DFT results

Calculations on ordered Ti0.75Hf0.25C in Cmmm, No. 65 with rSCAN yield a density of states within about 0.2 eV of the Fermi level of 0.131 states/eV per atom.
With DFT-PBEsol, we obtain for ordered Mg0.5Cd0.5Se0.5Te0.5 in R3m, No. 160 (+2% biaxial strain parallel to (10-10)) an energy relative to the unstrained cell of 4.359 meV/atom and a mean in-plane stress, positive in tension of 1.205 GPa.
With DFT-r2SCAN, we obtain for MnPt6In in P4/mmm a reflectance at 589 nm of 59.40 %, a refractive index at 589 nm of 3.408, an extinction coefficient at 589 nm of 3.761, a refractive index at 193 nm of 1.654 and an extinction coefficient at 193 nm of 1.698.
With DFT-PBEsol, we obtain for Sr2AuIn in Amm2, No. 38 a volume of 31 Å³/atom.
Calculations on PrAg7O12 in Im-3 (+2.25% uniaxial strain along [110]) with DFT-r2SCAN yield a density of states within about 0.4 eV of the Fermi level of 0.314 states/eV per atom, an energy relative to the unstrained cell of 2.371 meV/atom and a uniaxial stress, positive in tension of 2.834 GPa.
Calculations on Co2PtTiGe in Amm2, No. 38 (at 6 gigapascals) with MS-PBEl yield a density of states within about 0.4 eV of the Fermi level of 0.625 states/eV per atom and a largest spin moment on one atom of 1.357 μB.
With SCAN+rVV10, we obtain for Co4Ni3Pt in P2/m, No. 10 a net moment of 1.2 μB/atom.
Calculations on Ba2BiTaO6 in R-3, No. 148 with vdW-DF-cx yield a median energy of the optical transitions of 6.319 eV.
With DFT-HSE06, we obtain for Zr2TiCrS8 in P-3m1, No. 164 (lattice parameters set to Zr2TiTaS8 values) a net moment of 0.2 μB/atom.
Calculations on Ni2PbGa2 in P63/mmc, No. 194 with DFT-PBEsol yield a volume of 16 Å³/atom.
With HSE06+D3(BJ), we obtain for C7H6N4Se in P-1, No. 2 a calculated smallest direct gap of 2.544 eV.
With rigid-ion Morse (force field), we obtain for hexagonal GeO2 (uniaxially strained by -0.75% along [1-100]) a volume of 16 Å³/atom. As measured, unstrained GeO2 (P3121) has a volume of 13.54 Å³/atom (298 K, diffraction).